DFT results

Task: estimate the HSE06 result for TaSc3O7 in Amm2.
Answer: calculated direct band gap 5.27 eV

In the lab, Ag3SbS3 (R3c) shows an optical gap of 1.93 eV (pyrargite, single crystal, 300 K, absorption edge).
Q: What does HSE06 give for pyrargyrite Ag3SbS3 in R3c?
A: The calculated direct band gap is 2.14 eV and the calculated fundamental gap including spin–orbit effects is 1.45 eV.

Experimentally, Al2SrO4 (P21) has a band gap of 6.5 eV.
Task: estimate the HSE06 result for α-Al2SrO4.
Answer: calculated direct band gap 6.10 eV

Q: What does HSE06 give for ScBiSe3 in R3m?
A: The calculated direct band gap is 1.51 eV and the calculated fundamental gap including spin–orbit effects is 0.51 eV.

Experimentally, MnCd4Te5 (alloy, F-43m) has a band gap of 1.72 eV (UV-visible-NIR absorption edge).
Q: What does HSE06 give for MnCd4Te5 in I-4?
A: The calculated direct band gap is 1.93 eV.

Q: What does HSE06 give for ordered BeTe0.75Se0.25 in I-42m?
A: The calculated direct band gap is 2.74 eV.

Q: What does HSE06 give for HfLa2Se5 in Pnma?
A: The calculated direct band gap is 1.42 eV and the calculated fundamental gap including spin–orbit effects is 1.31 eV.

Q: What does HSE06 give for BiLaOTe2 in P4/nmm?
A: The calculated direct band gap is 0.96 eV and the calculated fundamental gap including spin–orbit effects is 0.37 eV.

Measurements on NbKO3 (rhombic, Amm2) find a density of 4.64 g/cm³.
Q: What does HSE06 give for NbKO3 in R-3?
A: The calculated direct band gap is 5.66 eV, the calculated fundamental gap including spin–orbit effects is 5.56 eV, the ρ is 3.93 g/cm3 and the E_compound − E_competing phases is -56 meV/atom.

Q: What does HSE06 give for ReK2F8 in Pnma?
A: The calculated direct band gap is 4.17 eV and the calculated fundamental gap including spin–orbit effects is 3.18 eV.

In the lab, MoSeS (P3m1) shows an optical gap of 1.68 eV (film, 1 layer, photoluminescence).
Task: estimate the HSE06 result for 2H-MoSeS.
Answer: calculated direct band gap 2.00 eV and calculated fundamental gap including spin–orbit effects 1.30 eV

Q: What does HSEsol give for AlBi7Ag8K8Cl40 in P-1?
A: The calculated direct band gap is 3.65 eV, the calculated fundamental gap including spin–orbit effects is 2.84 eV, the ρ is 3.56 g/cm3 and the E_compound − E_competing phases is 22 meV/atom.

Task: estimate the HSE06 result for GaCdSbTe in Pmn21.
Answer: calculated direct band gap 1.05 eV

Q: What does HSE06 give for VGa3O7 in R3m?
A: The calculated direct band gap is 5.17 eV, the ρ is 4.72 g/cm3 and the E_compound − E_competing phases is 11 meV/atom.

Task: estimate the HSE06 result for BaGaBO3F2 in P63/m.
Answer: calculated direct band gap 7.55 eV

As measured, InPS4 (I-4) has a band gap of 3.44 eV.
Q: What does HSE06 give for InPS4 in I-4?
A: The calculated direct band gap is 3.60 eV and the calculated fundamental gap including spin–orbit effects is 3.46 eV.

Task: estimate the HSE06 result for Sn3F8 in P21/c.
Answer: calculated direct band gap 4.65 eV and calculated fundamental gap including spin–orbit effects 4.49 eV

Task: estimate the HSE06 result for ZrSnSe4 in Imm2.
Answer: calculated direct band gap 1.50 eV and calculated fundamental gap including spin–orbit effects 1.11 eV

Experimentally, YF3 (Pnma) has a density of 5.069 g/cm³.
Q: What does r2SCAN0 give for orthorhombic YF3?
A: The calculated direct band gap is 11.65 eV, the ρ is 5.13 g/cm3 and the E_compound − E_competing phases is -1101 meV/atom.

Q: What does HSE06 give for Zn4CaO5 in Cmc21?
A: The calculated direct band gap is 3.01 eV.

Task: estimate the r²SCAN result for MgAgLiI4 in I-4.
Answer: calculated direct band gap 3.59 eV

Q: What does HSE06 give for CeRb2O3 in C2/m?
A: The calculated direct band gap is 4.03 eV and the calculated fundamental gap including spin–orbit effects is 3.89 eV.

Task: estimate the HSE06 result for GaScO3 in P63cm.
Answer: calculated direct band gap 5.07 eV, calculated fundamental gap including spin–orbit effects 4.98 eV, ρ 4.98 g/cm3 and E_compound − E_competing phases 3 meV/atom

Q: What does HSE06+D3 give for RbBiO2 in C2/c?
A: The calculated direct band gap is 2.96 eV, the calculated fundamental gap including spin–orbit effects is 2.92 eV, the ρ is 6.80 g/cm3 and the E_compound − E_competing phases is -27 meV/atom.